CoMnP2 [Pmc2_1] / r2SCAN, harmonic / lowest optical phonon at Γ (negative if imaginary) by r2SCAN: 158 cm⁻¹ / highest phonon at Γ without the LO shift by r2SCAN: 421 cm⁻¹ / lowest phonon among the waves that double the cell (negative if imaginary) by r2SCAN: 118 cm⁻¹ / most imaginary phonon (negative, or 0 if there is none) by r2SCAN: 0 cm⁻¹ / top of the phonon spectrum by r2SCAN: 444 cm⁻¹ / mean phonon frequency by r2SCAN: 278 cm⁻¹
Cu2AgSbS4 [I-42m] / r2SCAN+rVV10 / volume: 20.5 Å³/atom
AgCuHgSnTe4 [I-4], (123) surface / r²SCAN / surface energy: 0.33 J/m2
Bi2IrO6 [P42/mnm] / Meep, on r2SCAN / wire grid's extinction ratio at 248 nm: 23.4 dB / wire grid's transmittance at 248 nm: 50 %
Sn2SiTe6 [C2/c], temperature: 600, bands: hse06, carriers: holes, doping: 19 / r2SCAN's bands fitted to HSE06's (without spin-orbit coupling) / band gap of the bands used, in HSE06: 1.17 eV
SrSCl [C2/m] / r2SCAN+U / net magnetic moment: 0.00 μB/atom
AuAgS [P2_1/m] / HSE / theoretical least direct gap: 1.08 eV
GaLiGe [P6_3mc] / r²SCAN / volume: 17.1 Å³/atom; vs measured: volume = 17.07 Å³/atom (diffraction)
CoHfGe [Pnma], (210) surface / r²SCAN / surface energy: 1.96 J/m2
Ga2Te3 [Cc] / Boltzmann equation in r2SCAN / share of the lattice thermal conductivity that is tunnelling between modes at 300 K by the Boltzmann equation in r2SCAN: 1.81 % / ratio of the lattice thermal conductivity in r2SCAN at 300 K in the best direction to that in the worst: 1.43 / lattice thermal conductivity in r2SCAN at 300 K in the worst direction: 2.67 W/(m K) / mean width of the phonons, as a share of their frequency, in r2SCAN at 300 K: 1.1 % / mean lattice thermal conductivity at 300 K by the Boltzmann equation in r2SCAN: 3.26 W/(m K); vs measured: Ga2Te3 (sphalerite, F-43m): thermal conductivity = 0.469 W/(m K) (300 K, lattice part)
Al2InN3 [Cmc2_1] / r²SCAN / mean electron effective mass: 0.28 m_e
Zn2GeO4 [Imma] / r2SCAN+U / share of the heat-carrying phonons' scattering that is by four-phonon collisions at 300 K by the Boltzmann equation in r2SCAN+U: 5.0 % / share of the lattice thermal conductivity in r2SCAN+U at 300 K that is left in grains of 50 nm: 44.6 %
SbTeS [C2/m] / r2SCAN+rVV10 / bulk modulus: 26 GPa
NbI3Cl [C2/m], (31-2) surface / r2SCAN+rVV10 (remark: perhaps lowered by a distortion) / surface energy: 0.24 J/m2
PtSc2Ge [Amm2], (111) surface / r²SCAN / surface energy: 1.19 J/m2
MnP-type IrSi [Pnma] / GGA-PBEsol / density: 13.07 g/cm³ / energy above competing phases: -36 meV/atom / states at Fermi level: 0.37 per eV per atom; vs measured: density = 13.067 g/cm³ (MnP type, X-ray density)
AlPd5Sb [P4/mmm] / r²SCAN / density: 9.82 g/cm³ / energy above competing phases: 20 meV/atom / cohesive energy: 4.38 eV/atom / states at Fermi level: 0.15 per eV per atom
Ca2Mo3O8 [P-1] / r2SCAN+U / shear modulus: 48 GPa / Young's modulus: 129 GPa
Nb4GeC2 [Cmcm] / r²SCAN / ratio of the second-greatest to the greatest of the three principal plasma energies: 0.89 / share of sunlight that a flat surface absorbs: 41 % / transmittance of daylight through a film 10 nm thick: 20 % / plasmonic quality −ε1/ε2 at 633 nm: 0.03 / reflectance at 633 nm: 58 % / contrast of the reflectance between polarisations at 633 nm: 8 points
InCu4Mg [F-43m] / r2SCAN with the coupling to phonons / Sommerfeld coefficient γ in r2SCAN: 8.45 mJ/(mol K²)
wurtzite AlN [P6_3mc] / Boltzmann equation in r2SCAN / share of the lattice thermal conductivity that is tunnelling between modes at 300 K by the Boltzmann equation in r2SCAN: 0.00 % / ratio of the best direction's lattice thermal conductivity to the worst's at 300 K by the Boltzmann equation in r2SCAN: 1.12 / lattice thermal conductivity in r2SCAN at 300 K in the worst direction: 311.6 W/(m K) / mean width of the phonons, as a share of their frequency, at 300 K by the Boltzmann equation in r2SCAN: 0.20 % / mean lattice thermal conductivity at 300 K by the Boltzmann equation in r2SCAN: 336.94 W/(m K); vs measured: thermal conductivity = 285 W/(m K) (hexagonal)
La3SbN2 [Pmmn] / r²SCAN / formation energy: -1.55 eV/atom
In5TlS6 [P2_1/m], temperature: 300 / Boltzmann equation in PET-MAD, on a structure that the potential relaxed and DFT didn't / mean width of the phonons, as a share of their frequency, at 300 K by the Boltzmann equation in a learned potential: 12.40 %
Zn3CdS4 [P-43m], (210) surface / r²SCAN / surface energy: 0.66 J/m2